compound & symmetry & case & expt. & method & remark & result \\
\hline
Zr3S5Se & R3, #146 & - & - & DFT-HSE06 & - & computed smallest direct gap 2.137 eV \\
magnesium titanate (MgTiO3) & I4/m, #87 & - & MgTiO3 (geikielite, R-3): band gap 3.7 eV & vdW-DF-C09 & - & computed smallest direct gap 4.047 eV \\
Hg2Mg2S3Te & R3m, #160 & - & - & revM11 & - & computed smallest direct gap 5.622 eV \\
Al2In2PAsSb2 & Amm2 & - & - & r2SCAN50 & - & computed smallest direct gap 2.761 eV \\
nickel phosphorus trisulfide (NiPS3) & C2/m, #12 & - & band gap 1.6 eV, ordered moment 1.05 μB (monoclinic layered honeycomb, for Ni, quoted from earlier experiment) & HSEsol & - & computed smallest direct gap 2.857 eV; largest spin moment on one atom 1.472 μB \\
Bi6O8Te & R-3, #148 & - & - & HLE16 & - & computed smallest direct gap 2.509 eV \\
ordered Cs2.5K0.5P & P-6m2, #187 & - & - & DFT-HSE06 & - & computed smallest direct gap 0.771 eV \\
Ca2CdPBi & Cmc2_1, #36 & -1.5% uniaxial deformation along [100] & - & r2SCANh & - & computed smallest direct gap 0.916 eV \\
CsAlS2 & C2/c & - & - & evGW0@r2SCAN & - & computed smallest direct gap 5.641 eV \\
Sn3CdMg2O6 & Cm, #8 & under +6.75% shear between [100] and [010] & - & r2SCAN+D3(BJ) & - & computed smallest direct gap 2.087 eV \\
TiZrS3Se & Cm, #8 & - & - & HSE06+D3(BJ) & - & computed smallest direct gap 0.712 eV \\
Al4GaPAs4 & R3m, #160 & - & - & SCAN+rVV10 & - & computed smallest direct gap 1.695 eV \\
ZnLaPS & R-3m, #166 & - & - & B3PW91 & - & computed smallest direct gap 1.265 eV \\
Hg2PbS3 & Cc, #9 & - & - & r2SCAN0 & - & computed smallest direct gap 2.977 eV; median energy of the optical transitions 5.977 eV \\
Sn5STe4 & R-3m & - & - & GAM & - & computed smallest direct gap 0.292 eV \\
ordered In0.75Ga0.25Te & - & ultrathin sheet & - & rSCAN & - & computed smallest direct gap 1.679 eV \\
Pb4SSe2Te & P-4m2, #115 & - & - & DFT-HSE06 & - & computed smallest direct gap 0.944 eV \\
NbCuO3 & C2/m, #12 & +3% uniaxial deformation along [100] & unstrained NbCuO3 (C2/m): smallest direct gap 2.09 eV (powder, diffuse reflectance) & DFT-HSE06 & - & computed smallest direct gap 2.416 eV; energy relative to the unstrained cell 2.978 meV/atom; uniaxial stress, positive in tension 2.616 GPa \\
Sn4Pb4Se2Te3S3 & Pm, #6 & - & - & r2SCANh & doubtful & computed smallest direct gap 0.507 eV \\
C8H20Cu2I2N4S4 & P-1, #2 & at 1 GPa & - & HSE06+D3(BJ) & doubtful: the cell may not be fully relaxed & computed smallest direct gap 3.239 eV; hole mass (harmonic mean over directions) 3.402 m_e \\
Hg3PbSSe3 & P3m1, #156 & -4.5% (0001) biaxial strain, out-of-plane dimension fixed & - & DFT-PBEsol & doubtful: the gap is so narrow that the bands may be crossed or inverted & computed smallest direct gap 0.035 eV \\
PbSnSr2O6 & C2/m, #12 & - & - & DFT-HSE06 & - & computed smallest direct gap 2.055 eV \\
HfO2 & P42/nmc & - & HfO2 (phase not stated): smallest direct gap 5.9 eV & DFT-HSE06 & - & computed smallest direct gap 6.412 eV \\
C26H8F4N4S2 & P2_1/c, #14 & - & - & DFT (LDA) & - & computed smallest direct gap 0.252 eV \\
YAuOSe & Cmme & - & - & GW (G0W0 from r2SCAN) & - & computed smallest direct gap 0.924 eV \\
ZnCu2GeTe4 & I-4, #82 & at 3 GPa & - & DFT-HSE06 & - & computed smallest direct gap 0.867 eV \\
Ga2Si2P3Br3 & - & ultrathin sheet & - & GW (G0W0 from r2SCAN) & - & computed smallest direct gap 3.788 eV \\
krypton (Kr) & Im-3m, #229 & - & Kr (solid, Fm-3m): band gap 11.7 eV (from Wannier series limit, n=2 and 3 lines, optical exciton series) & DD-r2SCANH & - & computed smallest direct gap 12.09 eV; median energy of the optical transitions 17.54 eV \\
C2N2S3 & Pnma & - & - & GW (G0W0 from PBEsol) & - & computed smallest direct gap 5.083 eV \\
PbRb2Te2 & Ibam, #72 & +1.5% (001) biaxial strain, out-of-plane dimension fixed & - & ωB97X & - & computed smallest direct gap 5.463 eV \\
Ba4O2TeSe & Amm2, #38 & - & - & DFT-HSE06 & - & computed smallest direct gap 2.506 eV; median energy of the optical transitions 6.473 eV \\
Cd4PbSe5 & Imm2, #44 & [001] axis strained by -4.5%, remaining dimensions unchanged & - & DFT-HSE06 & - & computed smallest direct gap 2.286 eV; energy relative to the unstrained cell 11.51 meV/atom; uniaxial stress, positive in tension -2.451 GPa \\